formula; space group; case; functional; result; measured
Ba3H4I2; P3m1; -; r2SCAN+rVV10; magnetic moment per atom 0.00 Bohr magnetons per atom; -
Lu2NiPd; P4/mmm; wavelength: 633, thickness: 10; r²SCAN; "lowest of the three principal plasma energies 6.34 eV; ratio of the two largest principal plasma energies (smaller/larger) 0.98; R at 633 nm 56 %; −ε1/ε2 at 633 nm 0.64; L* value 74; a* 5"; -
Po2TeO6; P-3m1; -; r²SCAN; "m*_DOS,e 1.22 m₀; m*e along the lightest axis 0.33 m₀; maximum directional electron effective mass 0.33 m₀; interband spacing to the next-higher band at the electron band edge 1.96 eV; valence-band DOS effective mass 2.84 m₀; hole effective mass in the lightest direction 1.29 m₀"; -
defect chalcopyrite mercury gallium sulfide; -; -; an optimally tuned hybrid with spin-orbit coupling; theoretical band gap Eg 2.98 eV; band gap = 2.79 eV (thiogallate, 300 K, indirect, optical)
Bi2SeI; R-3m; -; rev-vdW-DF2; magnetic moment per atom 0.00 Bohr magnetons per atom; -
LiBH3; C2/c; -; r²SCAN; "ρ 0.94 g/cm³; formation energy with respect to competing phases 17 meV per atom; cohesive energy 3.32 eV/atom"; -
CsLiTe; P-6m2; -; HSE06; V/N 37.6 A^3/atom; -
potassium borofluoride; I-42m; -; r²SCAN; V/N 15.3 A^3/atom; KBF4 (Pnma): volume = 11.61 Å³/atom (diffraction)
Ba2Cd3P; P-3m1; -; r²SCAN; "ρ 5.20 g/cm³; cohesive energy 2.40 eV/atom; DOS at EF 0.297 per eV per atom"; -
SrMg3P; Pm-3m; -; r²SCAN; E_form -0.07 eV/atom; -
titanium(IV) oxyhydroxide; Amm2; -; r2SCAN+D4; V/N 8.6 A^3/atom; -
Lu2C2IBr; Cm; -; r2SCAN+rVV10; E_form -1.10 eV/atom; -